First-principles data

With DFT (r2SCAN), we obtain for PdSi (No. 59) an electronic density of states near the Fermi level (within about 0.4 eV) of 0.195 states/eV per atom.
With DFT (PBEsol), we obtain for ordered Zr₀.₅Ti₀.₅Si₂ (No. 38) (+2% equibiaxial strain in (001)) a calculated electronic band gap of 0.00 eV.
With DFT (r2SCAN), we obtain for ReSTe (P-6m2) (at 6 GPa) an electronic density of states near the Fermi level (within about 0.2 eV) of 0.789 states/eV per atom.
Calculations on a sheet of Sn2S3Se with DFT-LDA yield a VBM depth below vacuum of 6.30 eV.
With DFT (PBE), we obtain for PtNiGeSi (No. 4) (-1.5% uniaxial deformation along [100]) a longest Ni bond length in the first coordination shell of 3.071 angstrom and an average transverse strain of 0.755 %.
With r²SCAN+rVV10, we obtain for In₃GaSe₃S (No. 156) ((0001) in-plane biaxial strain of +3%, no out-of-plane cell relaxation) an average electron effective mass of 0.11 m0.
Calculations on LaGaAs (No. 119) with DFT (PBEsol) yield a unit-cell parameter a of 4.119 angstrom, a lattice parameter c of 16.24 angstrom, a density of 6.837 g/cc, a mean NN distance of 2.712 angstrom, a distance from arsenic to the closest atom in its first coordination shell of 2.461 angstrom and a longest As bond length in the first coordination shell of 2.461 angstrom.
With DFT (PBE), we obtain for ordered Si₀.₅Ge₀.₅ (No. 6) a formation energy from the elements of 0.03 eV/atom.
When unstrained Fe0.3333Co0.3333Ni0.3333 (alloy, Fm-3m) is measured, the saturation moment per atom is 1.7 μB (5 K, SQUID magnetometry). Calculations on FeCoNi (Imm2) (+1.5% uniaxial strain along [010]) with DFT (PBE) yield a net magnetization of 1.60 Bohr magnetons per atom.
With PBE+D3(BJ), we obtain for ordered ZrSe₁.₅Te₀.₅ (No. 8) (+1% equibiaxial strain in (100)) a volume of 25.9 Å^3/atom.
With DFT (PBEsol), we obtain for MnCuAs (Pmm2) a volume of 13.7 Å^3/atom.
With DFT (PBEsol), we obtain for In₃Al₂NP₄ (No. 160) a formation energy from the elements of -0.22 eV/atom.
With DFT (PBE), we obtain for a sheet of WCrO6 (+1% biaxial strain in its plane) a calculated electronic band gap of 0.88 eV.
Calculations on AgSn₂As₂ (No. 166) with DFT (r2SCAN) yield an electronic density of states near the Fermi level (within about 0.2 eV) of 0.319 states/eV per atom.
As measured, Sc2O3 (Ia-3) at ambient pressure has a volume of 11.96 Å³/atom (diffraction). With AM05, we obtain for Sc₂O₃ (No. 160) (at 4 gigapascals) a volume of 11.9 Å^3/atom.
With PW91, we obtain for ordered Cd₀.₅Hg₀.₅Se (No. 115) (remark: without LO-TO splitting) a highest phonon wavenumber at q = 0 (without LO–TO splitting) of 168 cm⁻¹.